Simulation summary

PBE+U run on cubic elpasolite Cs2KMnF6 finished: orientation-averaged shear modulus G = 15.1 GPa, polycrystalline Young's modulus E = 39.0 GPa, polycrystalline Poisson's ratio ν = 0.288
r2SCAN run on skutterudite RhAs3 finished: orientation-averaged shear modulus G = 84.0 GPa, polycrystalline Young's modulus E = 207 GPa, polycrystalline Poisson's ratio ν = 0.231, single-crystal elastic constant C11 = 249 GPa, single-crystal elastic constant C12 = 67.9 GPa, single-crystal elastic constant C13 = 67.9 GPa
optB86b-vdW, Reuss's bound, as under hydrostatic pressure run on huntite-type GdFe3(BO3)4 finished: bulk modulus K = 158 GPa
revPBE+D3 run on fluorite-type SrCl2 (Fm-3m) finished: mean atomic volume = 28 Å^3/atom; vs experiment: volume = 28.30 Å³/atom (diffraction)
PBEsol run on half-Heusler TiCoSb (F-43m) finished: lattice parameter along the a axis = 5.818 Å; vs experiment: a = 5.883 Å (C1b half-Heusler, X-ray powder diffraction)
HSE06 run on SbSeI (Pnma), structure relaxed with r2SCAN+rVV10 finished: calculated direct gap E_g^dir = 2.05 eV
BEEF-vdW run on Cs2NaBiCl6 (Fm-3m) finished: mean atomic volume = 35 Å^3/atom; vs experiment: volume = 31.87 Å³/atom (298 K, diffraction)
PBE+U run on rutile-type MnF2 (remark: in its own antiferromagnetic order) finished: magnetic moment = 0.0 μB/atom
vdW-DF3-opt2 run on K2Si2O5 (Cc) finished: formation energy = -2.7 eV/atom; vs experiment: formation enthalpy = -2508.7 kJ/mol, or -2.889 eV/atom (monoclinic, 298 K)
BEEF-vdW run on rhombohedral Zn2GeO4 finished: calculated band gap = 2.1 eV; vs experiment: band gap = 4.68 eV
revPBE run on 312 MAX phase Ti3GeC2 finished: lattice parameter along the a axis = 3.111 Å, c-axis lattice parameter = 17.997 Å; vs experiment: a = 3.07, c = 17.76 Å
HSE06+D3 run on enargite-type Cu3PS4 finished: calculated direct gap E_g^dir = 2.66 eV
PBE0 run on perovskite TbMnO3 finished: lattice parameter along the a axis = 5.883 Å, unit cell dimension b = 7.331 Å, c-axis lattice parameter = 5.282 Å; vs experiment: a = 5.3, b = 5.853, c = 7.399 Å (orthorhombic perovskite, single crystal, Pbnm setting, single-crystal X-ray diffraction, on the paper's own axes)
rev-vdW-DF2 run on CsCdAuS2 (Cmme) finished: lattice parameter along the a axis = 6.574 Å, unit cell dimension b = 13.841 Å, c-axis lattice parameter = 6.142 Å; vs experiment: a = 6.583, b = 14.055, c = 6.037 Å (diffraction, on the paper's own axes)
BLYP run on C15 CeAl2 finished: formation energy = -0.5 eV/atom; vs experiment: formation enthalpy = -150 kJ/mol (give or take 0.021, at 300 K, by direct isoperibol calorimetry)
vdW-DF-cx run on cubic Laves phase LaAl2 (Fd-3m) finished: orientation-averaged shear modulus G = 47.6 GPa, polycrystalline Young's modulus E = 117 GPa, polycrystalline Poisson's ratio ν = 0.228, single-crystal elastic constant C11 = 147 GPa, single-crystal elastic constant C12 = 34.0 GPa, single-crystal elastic constant C13 = 34.0 GPa; vs experiment: C11 = 144 GPa
B3LYP run on Th3N4 (R-3m) finished: mean atomic volume = 17 Å^3/atom; vs experiment: volume = 16.94 Å³/atom (diffraction)
r2SCAN run on rock-salt LiCl (Fm-3m), on the r2SCAN+rVV10 structure (remark: of the electrons alone, at long wavelengths) finished: refractive index (RI) = 1.69, optical anisotropy Δn = 0.000; vs experiment: refractive index = 1.662 (at 589 nm, 298 K)
rVV10 run on BiTeCl (P63mc) finished: formation energy = -0.7 eV/atom; vs experiment: formation enthalpy = -165.2 kJ/mol (298 K, from decomposition vapour pressure data)
G₀W₀@r2SCAN, plus r2SCAN's shift by spin-orbit coupling run on rocksalt CsF (Fm-3m), using the r²SCAN-relaxed structure finished: calculated band gap = 9.0 eV; vs experiment: band gap = 9.9 eV
revPBE run on KV4O10 (Cmcm) (remark: it relaxed far from the starting structure) finished: lattice parameter along the a axis = 3.661 Å, unit cell dimension b = 11.451 Å, c-axis lattice parameter = 24.814 Å; vs experiment: a = 3.678, b = 11.612, c = 18.633 Å (diffraction, on the paper's own axes)
HSE06 run on BaCuTeF (P4/nmm) finished: mean atomic volume = 23 Å^3/atom
BLYP run on distorted-rutile NbO2 (I41/a) finished: P-wave velocity = 7.40 km/s, shear-wave speed = 3.82 km/s, Θ_D = 550 K; vs experiment: longitudinal speed of sound = 7.832 km/s (tetragonal, 296 K, Hill average from single-crystal constants, ultrasonic pulse), transverse speed of sound = 4.041 km/s (tetragonal, 296 K, Hill average from single-crystal constants, ultrasonic pulse), Debye temperature = 594.8 K (tetragonal, 296 K, from elastic constants, Hill average of measured single-crystal constants)
PBE0 run on LaNi12B6 (Cmc21) finished: Θ_D = 548 K
HSE06 run on rock-salt VO (Fm-3m) finished: spin magnetic moment μ_S on the vanadium atom = 2.16 Bohr magnetons
PBEsol run on spinel ZnFe2O4 (remark: the same as without the splitting, since it is a metal in PBEsol) finished: maximum phonon frequency at Γ with the non-analytical term correction = 693 1/cm
r2SCAN0 run on half-Heusler MnIrSn finished: spin magnetic moment μ_S on the manganese atom = 4.28 Bohr magnetons
r2SCAN0 run on Nb4AlC3 MAX phase finished: single-crystal elastic constant C33 = 375 GPa, single-crystal elastic constant C44 = 184 GPa, single-crystal elastic constant C66 = 173 GPa
LDA run on C14 TiCr2 (P63/mmc) finished: mean atomic volume = 13 Å^3/atom; vs experiment: volume = 14.05 Å³/atom (diffraction)
PBE run on monoclinic GaTe (C2/m) finished: mean atomic volume = 34 Å^3/atom; vs experiment: volume = 29.94 Å³/atom (diffraction)
PBEsol run on Y5Sn3 (P63/mcm) finished: mean atomic volume = 28 Å^3/atom; vs experiment: volume = 28.03 Å³/atom (diffraction)
HSE06 run on OsSb2 (Pnnm) finished: formation energy = -0.2 eV/atom; vs experiment: formation enthalpy = -22.2 kJ/mol (powder, high-temperature direct synthesis calorimetry)